DFT results

We ran r2SCAN+U on lithium nickel oxide (I4_1/amd) and found that its maximum local magnetic moment is 0.98 μ_B, its μ0M is 0.00 T and its min(E_non-FM) − EFM is -6.9 meV per magnetic atom.
When calcium manganese bismuth telluride (Ca3Mn4Bi4Te) (R-3m) is calculated with r2SCAN+rVV10, the maximum local magnetic moment is 4.31 μ_B, the μ0M is 0.00 T and the min(E_non-FM) − EFM is -216 meV per magnetic atom.
We ran r²SCAN on Al12Ni7Be2YNa2O36 (Pm) (remark: the magnetic order is undecided) and found that its maximum local magnetic moment is 1.97 μ_B, its μ0M is 0.06 T and its min(E_non-FM) − EFM is 0.0 meV per magnetic atom.
We ran r²SCAN on iron cobalt ruthenium arsenide (FeCoRu2As8) (P2/m) and found that its maximum local magnetic moment is 0.97 μ_B, its μ0M is 0.00 T, its Fermi-level spin polarization magnitude is 0.00 % and its min(E_non-FM) − EFM is -5 meV per magnetic atom.
When KSbO3-type Mn3Bi3O11 is calculated with r2SCAN+U, the maximum local magnetic moment is 2.61 μ_B, the μ0M is 0.49 T and the min(E_non-FM) − EFM is 44 meV per magnetic atom.
Experimentally, VPt3 (Pm-3m) has a saturation moment per atom of 0.0253 μB (Cu3Au type, atomically ordered). Experimentally, VPt3 (phase not stated) has an ordered moment of 1 μB (for V, 1.7 K, atomically ordered). We ran r²SCAN on VPt3 (Pm-3m) and found that its maximum local magnetic moment is 1.69 μ_B, its μ0M is 0.27 T, its Fermi-level spin polarization magnitude is 62 % and its min(E_non-FM) − EFM is 41 meV per magnetic atom.
We ran r²SCAN on lithium molybdenum oxide (Li4MoO4) (Cmcm) and found that its maximum local magnetic moment is 0.91 μ_B, its μ0M is 0.00 T and its min(E_non-FM) − EFM is -20 meV per magnetic atom.
We ran r²SCAN on HfMnSiH (P4/nmm) and found that its maximum local magnetic moment is 2.26 μ_B, its μ0M is 0.55 T, its Fermi-level spin polarization magnitude is 1 % and its min(E_non-FM) − EFM is 22 meV per magnetic atom.
We ran r²SCAN on LaVMn2 intermetallic (P4/nmm) (remark: the magnetic order is undecided) and found that its maximum local magnetic moment is 3.91 μ_B, its μ0M is 0.11 T and its Fermi-level spin polarization magnitude is 26 %.
When HfRu5Cu2 intermetallic (Pma2) is calculated with r²SCAN (remark: the magnetic order is undecided), the maximum local magnetic moment is 0.27 μ_B, the μ0M is 0.01 T, the Fermi-level spin polarization magnitude is 2 % and the min(E_non-FM) − EFM is 2 meV per magnetic atom.
When MnGaPo2 (P21/m) is calculated with r²SCAN, the maximum local magnetic moment is 4.14 μ_B, the μ0M is 0.00 T, the Fermi-level spin polarization magnitude is 0.00 % and the min(E_non-FM) − EFM is -405 meV per magnetic atom.
We ran r²SCAN on U4Co4ZnAl intermetallic (P4/m) (remark: the magnetic order is undecided) and found that its maximum local magnetic moment is 1.67 μ_B, its μ0M is 0.45 T and its Fermi-level spin polarization magnitude is 29 %.
When Y2NiSiO6 (P21/c) is calculated with r2SCAN+U (remark: the magnetic order is undecided), the maximum local magnetic moment is 1.70 μ_B, the μ0M is 0.00 T and the min(E_non-FM) − EFM is 0.0 meV per magnetic atom.
When CaCu3Rh2Ge2O12 (Pn-3) is calculated with r²SCAN, the maximum local magnetic moment is 0.37 μ_B, the μ0M is 0.06 T, the Fermi-level spin polarization magnitude is 99 % and the min(E_non-FM) − EFM is 9.7 meV per magnetic atom.
We ran r2SCAN+U on Lu4FeSbO10 (P21/c) and found that its maximum local magnetic moment is 3.78 μ_B, its μ0M is 0.00 T and its min(E_non-FM) − EFM is -5 meV per magnetic atom.
When Cr5B2As (I4/mcm) is calculated with r²SCAN, the maximum local magnetic moment is 1.83 μ_B, the μ0M is 0.00 T and the Fermi-level spin polarization magnitude is 0.00 %.
We ran r2SCAN+U on copper vanadium oxide (Cu3VO5) (P2_1/m) and found that its maximum local magnetic moment is 0.58 μ_B, its μ0M is 0.00 T and its min(E_non-FM) − EFM is -8 meV per magnetic atom.
As measured, MnAuSn (F-43m) has an ordered moment of 3.8 μB (for Mn) and a saturation moment per atom of 1.267 μB (saturation magnetisation). When MnAuSn intermetallic (F-43m) is calculated with r²SCAN, the maximum local magnetic moment is 4.25 μ_B, the μ0M is 0.77 T, the Fermi-level spin polarization magnitude is 25 % and the min(E_non-FM) − EFM is 114 meV per magnetic atom.
When thorium iron carbide (ThFeC) (P4_2/mmc) is calculated with r²SCAN, the maximum local magnetic moment is 2.10 μ_B, the μ0M is 0.00 T, the Fermi-level spin polarization magnitude is 0.00 % and the min(E_non-FM) − EFM is -171 meV per magnetic atom.
We ran r²SCAN on barium lanthanum nickel arsenide (Ba2La2NiAs4) (P6_3/mmc) (remark: the magnetic order is undecided) and found that its maximum local magnetic moment is 0.56 μ_B, its μ0M is 0.04 T, its Fermi-level spin polarization magnitude is 24 % and its min(E_non-FM) − EFM is 0.0 meV per magnetic atom.
We ran r²SCAN on V2RuAg intermetallic (I-4m2) and found that its maximum local magnetic moment is 1.74 μ_B, its μ0M is 0.00 T and its Fermi-level spin polarization magnitude is 0.00 %.
When chromium titanium fluoride (CrTiF8) (I4_1/a) is calculated with r2SCAN+U+rVV10 (remark: the magnetic order is undecided), the maximum local magnetic moment is 1.55 μ_B, the μ0M is 0.00 T and the min(E_non-FM) − EFM is 0.0 meV per magnetic atom.
When chromium germanide (Cr7Ge) (Pmma) is calculated with r²SCAN, the maximum local magnetic moment is 2.77 μ_B, the μ0M is 0.00 T and the Fermi-level spin polarization magnitude is 0.00 %.
We ran r²SCAN on TaNb4Fe4Si4 (I4/m) and found that its maximum local magnetic moment is 2.60 μ_B, its μ0M is 0.00 T, its Fermi-level spin polarization magnitude is 0.00 % and its min(E_non-FM) − EFM is -4 meV per magnetic atom.
When Li10Fe6V(PO4)8 (P1) is calculated with r2SCAN+U (remark: the magnetic order is undecided), the maximum local magnetic moment is 3.47 μ_B, the μ0M is 0.10 T and the min(E_non-FM) − EFM is -12 meV per magnetic atom.
We ran r2SCAN+U on nickel vanadium fluoride (NiVF4) (P-42_1m) and found that its maximum local magnetic moment is 2.26 μ_B, its μ0M is 0.00 T and its min(E_non-FM) − EFM is -21 meV per magnetic atom.
When vanadium iridium silicide (VIrSi) (Pnma) is calculated with r2SCAN+rVV10, the maximum local magnetic moment is 1.77 μ_B, the μ0M is 0.00 T, the Fermi-level spin polarization magnitude is 0.00 % and the min(E_non-FM) − EFM is -108.4 meV per magnetic atom.
When aluminum ruthenium oxide (AlRuO4) (I4_1md) is calculated with r2SCAN+U, the maximum local magnetic moment is 1.53 μ_B, the μ0M is 0.00 T and the min(E_non-FM) − EFM is -99 meV per magnetic atom.
We ran r²SCAN on SrW3 (Immm) (remark: the magnetic order is undecided) and found that its maximum local magnetic moment is 0.25 μ_B, its μ0M is 0.01 T and its Fermi-level spin polarization magnitude is 1 %.
We ran r²SCAN on BaHfAl intermetallic (Pmmm) and found that its maximum local magnetic moment is 0.09 μ_B, its μ0M is 0.01 T and its Fermi-level spin polarization magnitude is 8 %.
When Co2HfIn (Fm-3m) is calculated with r²SCAN, the maximum local magnetic moment is 1.38 μ_B, the μ0M is 0.00 T, the Fermi-level spin polarization magnitude is 0.00 % and the min(E_non-FM) − EFM is -88 meV per magnetic atom.
We ran r2SCAN+rVV10 on lanthanum nickel selenide (La2Ni2Se5) (C2) (remark: the magnetic order is undecided) and found that its maximum local magnetic moment is 0.33 μ_B, its μ0M is 0.00 T, its Fermi-level spin polarization magnitude is 0.00 % and its min(E_non-FM) − EFM is -2 meV per magnetic atom.